Simulation summary

## bismuth scandium oxide in No. 99
rev-vdW-DF2 results
formation energy: -2.48 eV/atom

## half-Heusler YNiBi
HSE06 results
calculated band gap: 0.32 eV

## AuCuSn8 in C222, -1% biaxial strain in the (001) plane
PBE results
remark: doubtful
mean in-plane stress, positive in tension: -1.067 GPa

## Ga2B2N3P in P3m1
GW (G0W0@PBE) results
calculated band gap: 2.00 eV

## ordered Ta₀.₅Nb₀.₅Ru in No. 99, +1.5% (110) biaxial strain
r2SCAN+D3(BJ)-ATM results
density of states within about 0.4 eV of the Fermi level: 0.744 states/eV per atom

## Sr₂Zr₂P₃Cl₃ in No. 38
PBE results
remark: doubtful
density of states within about 0.2 eV of the Fermi level: 0.103 states/eV per atom

## HfNiSi in No. 216, +2.25% strain along the [001] axis, no transverse cell relaxation
PBEsol results
energy relative to the unstrained cell: 6.692 meV/atom
uniaxial stress, positive in tension: 6.080 GPa

## delafossite copper tantalum nitride, -0.8% (10-10) biaxial strain
r2SCAN results
lattice constant a: 3.148 Å
lattice constant c: 17.29 Å
density: 9.208 g/cm³
mean distance to the nearest neighbour: 1.899 Å
shortest distance from Ta to its first shell of neighbours: 2.089 Å
longest distance from Ta to its first shell of neighbours: 2.099 Å
measured: unstrained CuTaN2 (R-3m): a = 3.136, c = 17.438 Å (293 K, diffraction)

## ordered PbGe₀.₅Si₀.₅ in No. 12
PET-OMAD-S (machine-learned potential) results
volume: 30.5 Å³/atom

## Ba₇Fe₂Al₂Si₉ in No. 42
PBE results
net magnetic moment: 0.00 μB/atom

## Hf2VC3 in I4/mmm
PBEsol results
formation energy: -0.71 eV/atom

## LaPd₂Si₂ in No. 139
PET-MAD-S 1.6 (machine-learned potential) results
remark: without LO-TO splitting
highest zone-center phonon frequency: 303 cm-1